DFT results

## HfNbTiN3 (space group P312)
PET-OMat-S (machine-learned potential) results
formation energy per atom: -1.29 eV atom⁻¹

## Rb2H2Te (space group C2/c)
r2SCAN results
lowest Γ-point phonon frequency excluding acoustic modes (imaginary reported as negative): -69.66 cm-1
mean clamped-ion dielectric constant: 3.270
long-wavelength index of refraction (isotropic average): 1.808

## Cs2CaMgBi2 (space group P-4m2)
PBEsol results
electron effective mass m*: 0.11 mₑ

## NiCuC4N4 (space group Cmcm)
r2SCAN+D3(BJ) results
remark: doubtful: two programs disagree under rVV10
c-axis lattice parameter: 6.041 angstrom
measured: c = 6.18 Å (295 K, powder X-ray diffraction, on the paper's own axes)

## Ag2HgSiSTe3 (space group Cm)
PBEsol results
remark: without LO-TO splitting
highest-frequency Γ mode without LO–TO splitting: 496 cm-1

## SrZrAsPO8 (space group Cm)
DD-r2SCANH+SOC results
calculated VBM–CBM gap: 7.64 eV

## Sc3Ru2Ni (space group P4/mmm)
HSE06 results
calculated VBM–CBM gap: 0.00 eV

## Sr4Bi2O (space group I4mm)
r2SCAN results
formation energy per atom: -1.72 eV atom⁻¹

## CaYZn2Ge2 (space group P-3m1)
PET-OMat-S (machine-learned potential) results
formation energy per atom: -0.59 eV atom⁻¹

## Sc4Au3In (space group R-3m)
r2SCAN results
unit-cell parameter a: 4.840 angstrom
c-axis lattice parameter: 23.75 angstrom
mass density: 9.155 g/cm^3
average distance from each atom to its closest neighbor: 2.885 angstrom
minimum distance from Sc to its nearest neighbors: 2.825 angstrom
distance from scandium to the furthest atom in its first coordination sphere: 3.598 angstrom

## Ga5P4Sb (space group Imm2)
PBEsol results
remark: without LO-TO splitting
highest-frequency Γ mode without LO–TO splitting: 375 cm-1

## MoAgNi2 (space group Pmm2), at the lattice parameters of MoRuNi2
r2SCAN results
average distance from each atom to its closest neighbor: 2.538 angstrom
mean distance d_avg of the 12 nearest atoms from the Ag site: 2.613 angstrom